When Na2Ge2Se5 (P21/c) is calculated with PBEsol, the shear modulus (Hill average) is 6.12 GPa, the Young's modulus (Hill average) is 15.92 GPa, the Poisson's ratio (Hill average) is 0.301, the longitudinal speed of sound in a polycrystal is 2.364 km/s and the transverse speed of sound in a polycrystal is 1.261 km/s. We ran HISS+SOC on Lu2AsTe (P3m1) and found that its calculated band gap is 0.00 eV. When ScAgCu2F8 (I-4) (ε_biax = +3.6% in the (001) plane, all other strains zero) is calculated with r2SCAN, the magnetic moment is 0.17 μB per atom. We ran r2SCAN on La3TiSb5 (P63/mcm) (-3% [11-20] uniaxial strain) and found that its calculated band gap is 0.00 eV. We ran r2SCAN on ordered Mg0.5Cd0.5Te (P-4m2) and found that its hole mass (harmonic mean over directions) is 0.347 m_e, its shear modulus (Hill average) is 13.90 GPa, its Young's modulus (Hill average) is 37.30 GPa, its elastic constant C11 is 61.87 GPa and its elastic constant C12 is 22.70 GPa. We ran HSE06 on Ga6NP5 (P3m1) and found that its calculated smallest direct gap is 0.427 eV. When Hf4ZrS5Se5 (P3m1) is calculated with HSE06+D3, the calculated smallest direct gap is 1.680 eV. We ran HSE06 on an atomically thin sheet of ScGeBiTe4 (biaxial strain ε_∥ = +1.5%) and found that its calculated smallest direct gap is 1.212 eV, its hole mass (harmonic mean over directions) is 0.505 m_e, its energy relative to the unstrained cell is 3.283 meV/atom and its mean in-plane stress, positive in tension is 1.594 N/m. When CoAgCu2Al6 (P3m1) is calculated with PBEsol, the formation energy is -0.26 eV per atom. We ran r2SCAN on Ga5AlP4Sb2 (P3m1) (at the lattice parameters of Ga5AlAs4Sb2) and found that its mean distance to the nearest neighbour is 2.466 Å and its mean distance from the P site to its 4 nearest neighbours is 2.474 Å. When C3H3IO2 (Cmce) (at 2 GPa) is calculated with HSE06+D3(BJ), the calculated smallest direct gap is 3.372 eV and the hole mass (harmonic mean over directions) is 2.631 m_e. We ran r2SCAN on C9H5N (P-1) (remark: doubtful: it includes the strain energy of another functional's geometry) and found that its formation energy is 0.25 eV per atom. When ordered Hf0.5Ti0.5Ag5 (I4/mmm) (under uniaxial strain of +1% in the [001] direction, other dimensions fixed) is calculated with r2SCAN, the density of states within about 0.4 eV of the Fermi level is 0.555 states/eV per atom, the energy relative to the unstrained cell is 0.808 meV/atom and the uniaxial stress, positive in tension is 1.299 GPa. We ran PET-OMat-S (machine-learned potential) on VMn4Mo5 (P4/mmm) and found that its shear modulus (Hill average) is 65.59 GPa, its Young's modulus (Hill average) is 177.0 GPa, its elastic constant C11 is 273.4 GPa, its elastic constant C12 is 160.2 GPa, its elastic constant C13 is 150.1 GPa and its elastic constant C33 is 289.6 GPa. When MnFe2PtPd2 (P4mm) is calculated with HSE06, the magnetic moment is 0.00 μB per atom. We ran OFR2 on La2Pt2Pd4B (I4/mmm) (biaxial ε_∥ = +1%, (001) plane) and found that its density of states within about 0.2 eV of the Fermi level is 0.467 states/eV per atom. We ran SevenNet-0 (machine-learned potential) on FeTi2Ge2 (P4/mbm) and found that its shear modulus (Hill average) is 28.06 GPa, its Young's modulus (Hill average) is 77.63 GPa, its elastic constant C11 is 121.1 GPa, its elastic constant C12 is 115.6 GPa, its elastic constant C13 is 91.41 GPa and its elastic constant C33 is 161.0 GPa. We ran SevenNet-l3i5 (machine-learned potential) on Ni7Ge (P-6m2) and found that its formation energy is -0.13 eV per atom. When Cu2InSn (Pmmn) (started as P21/m) is calculated with r2SCAN, the formation energy is 0.00 eV per atom. We ran r2SCAN+SOC on Zr4Pt4SiGe3 (Pm) and found that its formation energy is -1.10 eV per atom. When Ta5Rh (Cmmm) is calculated with r2SCAN, the volume is 17.2 Å³ per atom. We ran SevenNet-l3i5 (machine-learned potential) on Ti2Pd3NiGe3 (Amm2) (biaxial ε_∥ = -1.5%, (001) plane) and found that its volume is 15.3 Å³ per atom. We ran revM11 on Mg2ZnHgTe4 (Amm2) and found that its calculated band gap is 5.56 eV. When Na3Ag3As2 (R-3m) (+1.2% [1-100] uniaxial strain) is calculated with PET-OMAD-S (machine-learned potential), the energy relative to the unstrained cell is 0.345 meV/atom and the uniaxial stress, positive in tension is 0.402 GPa. We ran r2SCAN on PbZrO3 (Amm2) (+4.5% shear deformation between [100] and [010]) and found that its hole mass (harmonic mean over directions) is 0.610 m_e, its energy relative to the unstrained cell is 6.703 meV/atom and its shear stress is 3.251 GPa. We ran SevenNet-0 (machine-learned potential) on ScHfPd4Si2 (Amm2) and found that its bulk modulus is 155 GPa. We ran PBEsol on Y2CoNi (P4/mmm) and found that its density of states within about 0.2 eV of the Fermi level is 0.622 states/eV per atom, its mean Fermi velocity is 4.452 10⁵ m/s, its spin polarisation near the Fermi level is -3.33 %, its shear modulus (Hill average) is 40.91 GPa, its Young's modulus (Hill average) is 107.2 GPa and its elastic constant C11 is 158.9 GPa. When anti-CdCl2-type Cs2O (R-3m) (biaxial ε_∥ = +3%, (0001) plane) is calculated with LDA, the calculated smallest direct gap is 1.351 eV. In the lab, unstrained Cs2O (R-3m) shows a smallest direct gap of 2.2 eV (powder, 4.2 K, optical absorption). We ran LDA on YTaN2O (P4mm) (remark: doubtful: it relaxed to a cell whose proportions differ from the given one's by over 8%) and found that its hole mass (harmonic mean over directions) is 0.396 m_e. When orthorhombic FeB4 (+2% [010] uniaxial strain) is calculated with PBEsol, the density of states within about 0.2 eV of the Fermi level is 0.349 states/eV per atom, the energy relative to the unstrained cell is 5.422 meV/atom and the uniaxial stress, positive in tension is 12.43 GPa. We ran r2SCAN+rVV10 on Ti2TaS6 (C2/m) and found that its density is 4.469 g/cm³, its mean distance to the nearest neighbour is 2.423 Å, its lattice constant a is 13.05 Å, its lattice constant b is 3.393 Å, its lattice constant c is 8.273 Å and its β of the conventional cell is 107.9 °. We ran MEAM (force field) on Mn5Fe2Co3 (P4/mmm) (remark: without LO-TO splitting) and found that its highest zone-center phonon is 250 cm⁻¹.